* (11$\bar{2}$0)-oriented Al$_2$CTe surface (R3m), 7.2 Å thin film: DFT (PBE) E$_{vac}$ − E$_{VBM}$ 4.69 eV
* (001)-oriented ordered Si$_{0.5}$Ge$_{0.5}$ surface (Pmma), 16.5 Å layer with hydrogen surface passivation: HSE06@PBE E$_{vac}$ − E$_{VBM}$ 4.88 eV
* ordered Hf$_{0.5}$Ti$_{0.5}$Se$_2$ (C2/m), 2D sheet, 3-layer stack: r²SCAN+D3(BJ) E$_{vac}$ − E$_{VBM}$ 5.57 eV
* (110)-oriented zinc-blende cuprous chloride surface (F$\bar{4}$3m), 9.4 Å thin film: DFT (r2SCAN) E$_{vac}$ − E$_{VBM}$ 5.35 eV
* (010)-oriented ordered YSc$_{0.5}$Ga$_{0.5}$N$_2$ surface (Cm), 8.1 Å thin film: rev-vdW-DF2 E$_{vac}$ − E$_{VBM}$ 3.69 eV
* NbSiC2 (P63mc), (11-20) surface, 6.4 Å film: DFT (PBE) E$_{vac}$ − E$_{VBM}$ 4.14 eV
* (100)-oriented GeSc$_2$Se$_2$Te$_2$ surface (Imm2), 11.2 Å thin film: DFT (PBE) E$_{vac}$ − E$_{VBM}$ 4.63 eV
* ordered Hf$_{0.5}$Zr$_{0.5}$S$_2$ (C2/m), 2D sheet, 2-layer stack: DFT (LDA) E$_{vac}$ − E$_{VBM}$ 6.57 eV
* (11$\bar{2}$0)-oriented TiSi$_3$C$_4$ surface (P3m1), 7.8 Å thin film: DFT (LDA) E$_{vac}$ − E$_{VBM}$ 4.91 eV
* (11$\bar{2}$0)-oriented ordered Mg$_{0.5}$Zn$_{0.5}$Te surface (R3m), 8.8 Å thin film: DFT (r2SCAN) E$_{vac}$ − E$_{VBM}$ 5.79 eV
* TaReS$_4$ (Pm), 2D sheet, 3-layer stack: DFT (LDA) (remark: doubtful) E$_{vac}$ − E$_{VBM}$ 5.22 eV
* orthorhombic ZnGeN2 (Pna21), (100) surface, 8.2 Å film: DFT (PBEsol) E$_{vac}$ − E$_{VBM}$ 5.58 eV
* (11$\bar{2}$0)-oriented ilmenite sodium metaantimonate surface (R$\bar{3}$), 10.7 Å thin film: DFT (PBEsol) E$_{vac}$ − E$_{VBM}$ 7.00 eV
* (11$\bar{2}$0)-oriented ordered ZnSe$_{0.8}$Te$_{0.2}$ surface (R3m), 4.0 Å thin film: DFT (PBEsol) E$_{vac}$ − E$_{VBM}$ 5.78 eV
* (10$\bar{1}$0)-oriented α-quartz silicon dioxide surface, 7.2 Å thin film: DFT (PBE) E$_{vac}$ − E$_{VBM}$ 7.46 eV [lab value: SiO2 (amorphous): ionisation energy = 9.4 eV]
* ordered Ga$_{0.5}$Al$_{0.5}$N, (11$\bar{2}$0) slab, ≈8 Å thick, Al → In substitution at the outermost Al sites: DFT (PBEsol) E$_{vac}$ − E$_{VBM}$ 5.53 eV
* LiCl (lithium chloride) (P6$_3$mc), (10$\bar{1}$0) slab, 10.2 Å thin film: hybrid DFT (HSE06) E$_{vac}$ − E$_{VBM}$ 8.50 eV
* ε-indium(II) selenide, 2D sheet, 2-layer stack: PBE+D3(BJ) E$_{vac}$ − E$_{VBM}$ 5.63 eV
* Zn2SSe (R3m), (11-20) surface, 5.8 Å film: DFT (PBEsol) E$_{vac}$ − E$_{VBM}$ 5.82 eV
* In2PSb (P3m1), (11-20) surface, 8.9 Å film: revPBE+D3(BJ) E$_{vac}$ − E$_{VBM}$ 4.74 eV
* (10$\bar{1}$0)-oriented hexagonal-diamond germanium surface, 6.9 Å layer with hydrogen surface passivation: DFT (PBE) E$_{vac}$ − E$_{VBM}$ 4.35 eV
* alpha-sodium trioxovanadate(V), (001) slab, 5.6 Å thin film: DFT (PBE) E$_{vac}$ − E$_{VBM}$ 7.30 eV
* ordered Hf$_{0.5}$Zr$_{0.5}$S$_3$ (Pm), 2D sheet, 1-layer slab: DFT (PBE) (remark: doubtful) E$_{vac}$ − E$_{VBM}$ 6.08 eV
* HfO$_2$ (hafnium dioxide) (Pca2$_1$), (100) slab, 5.3 Å thin film: HSE06@PBE E$_{vac}$ − E$_{VBM}$ 8.51 eV
* (11$\bar{2}$0)-oriented PbSiC$_2$ surface (P6$_3$mc), 6.8 Å thin film: HSE06@PBE E$_{vac}$ − E$_{VBM}$ 4.02 eV
* 3R-molybdenum(IV) sulfide (R3m), 2D sheet, 4-layer stack: DFT (LDA) (remark: doubtful) E$_{vac}$ − E$_{VBM}$ 5.27 eV [lab value: MoS2 (2H monolayer, P63/mmc): ionisation energy = 6.02 eV (monolayer, UPS)]
* (010)-oriented α-calcium dihydride surface, 5.3 Å thin film: SCAN E$_{vac}$ − E$_{VBM}$ 4.76 eV
* (010)-oriented ordered Sc$_{0.5}$In$_{0.5}$N surface (Cmmm), 18.3 Å thin film: DFT (PBE) E$_{vac}$ − E$_{VBM}$ 3.85 eV
* ZrO$_2$ (zirconium oxide) (Pca2$_1$), (100) slab, 10.4 Å thin film: HSE06@PBE E$_{vac}$ − E$_{VBM}$ 8.55 eV
* MoSeTe (P6$_3$mc), 2D sheet, 2-layer stack: PBE0@PBE (remark: doubtful) E$_{vac}$ − E$_{VBM}$ 4.70 eV
* Na2S (Fm-3m), (110) surface, 20.3 Å film: PBE+D3(BJ) E$_{vac}$ − E$_{VBM}$ 4.66 eV
* (11$\bar{2}$0)-oriented ordered Mg$_{0.5}$Zn$_{0.5}$O surface (P3m1), 9.9 Å thin film: hybrid DFT (HSE06) E$_{vac}$ − E$_{VBM}$ 6.92 eV